DFT results

Crystal  Space group  System  Theory  Remark  Result  experiment
monoclinic TaNbAsP  Pc  -1.6% biaxial strain in the (010) plane  DFT-PBE  -  E_strained − E_unstrained 12.16 meV/atom; half-trace of the in-plane stress tensor (compression negative) -7.321 GPa  -
orthorhombic Fe-Co-Pt-Ni compound FeCoPtNi  Pmmm  -  rSCAN  -  net magnetic moment μ 1.49 μB/atom  Fe0.25Co0.25Ni0.25Pt0.25 (alloy, Fm-3m): saturation moment per atom 1.464 μB (magnetization isotherm at 50 K)
tetragonal Fe-Co compound Fe₃Co₂  I4/mmm  -  PET-OMat-S (machine-learned potential)  -  ΔEf -0.05 eV/atom  -
triclinic silver gold manganese fluoride AgAuMn₂F₆  P-1  -  DFT-r2SCAN  -  net magnetic moment μ 0.00 μB/atom  -
monoclinic cobalt palladium telluride Co₃PdTe₄  P2/m  -1.2% biaxial strain in the (100) plane  DFT-PBE  doubtful  mean density of states in a window of roughly ±0.2 eV centred on EF 0.931 states/eV per atom; E_strained − E_unstrained 3.286 meV/atom; half-trace of the in-plane stress tensor (compression negative) -2.214 GPa  -
cubic magnesium zinc telluride Mg₃ZnTe₄  Pm-3m  -  DFT-PBE  doubtful  mean density of states in a window of roughly ±0.2 eV centred on EF 0.203 states/eV per atom  -
orthorhombic hafnium tungsten oxide HfWO₅  Pmc2₁  -  LAK  doubtful  directional harmonic mean hole mass ⟨1/mh*⟩⁻¹ 5.091 m_e  -
rhombohedral manganese oxide MnO  R-3m  -  DFT-HSE06  -  calculated bandgap 2.89 eV  MnO (manganosite, Fm-3m): band gap 3.6 eV